First-principles data

Compound, Space group, Case, Theory, Remark, Result, experiment
LaYAl2O6, P4/mmm, -, MACE-MPA-0+D3(BJ) (machine-learned potential), -, stiffness matrix element C44 140.9 GPa, -
KLaTi2O6, Amm2, -, GW (G0W0@PBE), -, calculated energy gap 3.52 eV, -
orthorhombic SiSe2, Ibam, +0.5% biaxial strain in the (100) plane, r²SCAN+D3(BJ), -, harmonic average of the effective mass of holes over crystal directions 1.302 m₀; elastic strain energy 0.231 meV per atom; mean biaxial stress (tension positive) 0.297 GPa, -
SiGeO4, Cmmm, -, GW (G0W0@PBEsol), -, calculated energy gap 5.28 eV, -
Ga4N3As, P3m1, -, DFT (PBEsol), -, ρ_calc 5.976 g/cm3; mean nearest-neighbour distance 2.011 Å; cell length a 3.341 Å; lattice parameter c 11.38 Å; Ga-site bond distance averaged over the first neighbor shell 1.999 Å, -
zinc silicon nitride, P3m1, -, TPSS, -, harmonic average of the effective mass of holes over crystal directions 0.609 m₀, -
ScAlBN3, P3m1, -, AM05, -, cell volume per atom 10.1 Å³ per atom, -
Ag2Bi2S3Te3, Cm, -, vdW-DF2, -, mean density of states in a window of roughly ±0.2 eV centred on EF 0.393 states/eV per atom, -
HfRuPtSi2, I-4m2, -, PET-OMat-S (machine-learned potential), -, cell volume per atom 15.7 Å³ per atom, -
W3MoO8, P-6m2, -, rVV10, doubtful: the gap is so narrow that the bands may be inverted, harmonic average of the effective mass of holes over crystal directions 0.487 m₀, -
CaPb2TeO6, Fm-3m, -, DFT (PBE), -, formation enthalpy -1.51 eV atom⁻¹, -
HfCoVSi2, I-4m2, same cell size and shape as HfCoNiSi2, DFT (PBEsol), -, mean nearest-neighbour distance 2.350 Å; average of the 4 shortest interatomic distances from the V site 2.261 Å, -
Co2Ni3Si10, Immm, +1.6% axial strain in the [010] direction, DFT (PBEsol), -, cell length a 3.757 Å; unit-cell parameter b 5.420 Å; lattice parameter c 18.77 Å; ρ_calc 4.994 g/cm3; mean nearest-neighbour distance 2.301 Å; min. Si–1NN distance 2.287 Å, -
SnSi3O8, C2/m, "(010) biaxial strain, ε = +2%", HSE06@PBE, -, calculated energy gap 5.14 eV, -
body-centered cubic silver phosphate, -, -, SevenNet-l3i5 (machine-learned potential), -, cell volume per atom 14.3 Å³ per atom, volume = 13.68 Å³/atom (diffraction)
Ga4Se3S, P3m1, -, PBEsol+D3(BJ), -, lowest optical phonon frequency at Γ (imaginary shown as negative) 25.90 cm-1, -
ScCdInO4, R3m, -, MACE-MPA-0+D3(BJ) (machine-learned potential), -, stiffness matrix element C44 20.23 GPa; Hill-averaged Poisson ratio 0.387; polycrystalline P-wave velocity 5.571 km s⁻¹; vt (polycrystal) 2.388 km s⁻¹; elastic Debye temperature θD 333.9 K, -
SnGeO4, Pmn21, -, DFT (PBE), -, harmonic average of the effective mass of holes over crystal directions 1.516 m₀, -
InB4N5, R3m, -, DFT (PBE), -, cell volume per atom 7.8 Å³ per atom, -
Nb8AsP7, C2, -, MACE-MPA-0 (machine-learned potential), -, bulk elastic modulus 201 GPa, -
Ti2NCl, P-6m2, -, PET-OMAD-S (machine-learned potential), -, modulus of rigidity (Hill average) 109.0 GPa; Young's modulus (Voigt–Reuss–Hill average) 260.0 GPa; stiffness matrix element C11 285.2 GPa; stiffness matrix element C12 57.95 GPa; stiffness matrix element C13 82.88 GPa; stiffness matrix element C33 249.0 GPa, -
YHfNbAl, Pmm2, -, PET-OMat-S (machine-learned potential), -, lowest optical phonon frequency at Γ (imaginary shown as negative) 69.38 cm-1, -
In3P2Sb, Imm2, -, PET-OMat-S (machine-learned potential), -, modulus of rigidity (Hill average) 26.48 GPa; Young's modulus (Voigt–Reuss–Hill average) 67.23 GPa; Hill-averaged Poisson ratio 0.269; empirically predicted hardness HV 3.999 GPa; polycrystalline P-wave velocity 4.114 km s⁻¹; vt (polycrystal) 2.311 km s⁻¹, -
WCo3, Pm-3m, -, DFT (PBE), -, cell volume per atom 11.6 Å³ per atom, WCo3 (P63/mmc): volume = 11.69 Å³/atom (diffraction)